Na2TiWO6 (space group R3) (at 6 GPa) was studied in SevenNet-0+D3(BJ) (machine-learned potential), where its average volume per atom equals 12 Å³ per atom.
Within PET-OMat-S (machine-learned potential), ψ-Au3In2 is found to have an average volume per atom of 22 Å³ per atom.
AuSbAsI (space group P3m1) (at 2 GPa) was studied in PW91, where its average volume per atom equals 26 Å³ per atom.
Measurements on unstrained GaP (F-43m) find a volume of 20.24 Å³/atom (diffraction). GaP (space group R-3m) (+3.6% biaxial strain in the (0001) plane) was studied in GFN1-xTB (tight binding), where its average volume per atom equals 25 Å³ per atom.
AlBNP (space group P-6m2) (-4.5% uniaxial strain along [11-20]) was studied in PBE+D3(BJ), where its average volume per atom equals 14 Å³ per atom.
Within rev-vdW-DF2, TaWMo2Se8 (space group P3m1) is found to have an average volume per atom of 21 Å³ per atom.
Hf3O (space group R-3c) was studied in SevenNet-l3i5 (machine-learned potential), where its average volume per atom equals 18 Å³ per atom.
Within RPBE+D4, Mg2ZnO3 (space group P-3m1) (-1.2% uniaxial strain along [0001]) is found to have an average volume per atom of 10 Å³ per atom.
In the lab, Cs2NaBiF6 (Fm-3m) shows a volume of 19.40 Å³/atom (diffraction). Within r²SCAN, Cs2NaBiF6 (space group Fm-3m) is found to have an average volume per atom of 19 Å³ per atom.
AuLiI2 (space group R3m) was studied in PET-OMat-S (machine-learned potential), where its average volume per atom equals 34 Å³ per atom.
Within MACE-MPA-0+D3(BJ) (machine-learned potential), ZrSnS3Se (space group P3m1) (-1.2% biaxial strain in the (0001) plane) is found to have an average volume per atom of 23 Å³ per atom.
ordered Mg0.5Zn0.5SiN2 (space group P21) (+1.6% uniaxial strain along [100]) was studied in GGA-PBEsol, where its average volume per atom equals 11 Å³ per atom.
Ba10InAl10Bi (space group Pmm2) (+1.6% biaxial strain in the (001) plane) was studied in r²SCAN, where its average volume per atom equals 34 Å³ per atom.
TaAg3 (space group Pm-3m) was studied in EAM (force field), where its average volume per atom equals 17 Å³ per atom.
SnC2Si9 (space group P3) (+2% biaxial strain in the (0001) plane) was studied in GFN1-xTB (tight binding), where its average volume per atom equals 19 Å³ per atom.
Within r²SCAN, IrNi3Si4 (space group Cc) (+1.6% uniaxial strain along [001]) is found to have an average volume per atom of 13 Å³ per atom.
LuTiO2S (space group P4/mmm) was studied in MACE-MPA-0 (machine-learned potential), where its average volume per atom equals 14 Å³ per atom.
In experiments on unstrained NaS (R-3m), the volume is 26.23 Å³/atom (diffraction). beta-sodium disulfide (+0.5% biaxial strain in the (0001) plane) was studied in PET-OMat-S (machine-learned potential), where its average volume per atom equals 23 Å³ per atom.
SrPbRu2O6 (space group I-42m) (-1% biaxial strain in the (110) plane) was studied in GGA-PBEsol, where its average volume per atom equals 12 Å³ per atom.
Within rigid-ion Morse (force field), GeSi2O6 (space group C222) (+2% uniaxial strain along [100]) is found to have an average volume per atom of 15 Å³ per atom.
Fe2PdMn (space group P3m1) (+1% biaxial strain in the (0001) plane) was studied in rVV10 (remark: not the ground state; doubtful), where its average volume per atom equals 13 Å³ per atom.
ordered LiTa0.5Nb0.5O3 (space group R-3) was studied in WC, where its average volume per atom equals 11 Å³ per atom.
Within MACE-MPA-0 (machine-learned potential), Fe7Co (space group Im-3m) (-3% uniaxial strain along [110]) is found to have an average volume per atom of 12 Å³ per atom.
La4InSnPb4 (space group P4/m) was studied in r²SCAN, where its average volume per atom equals 32 Å³ per atom.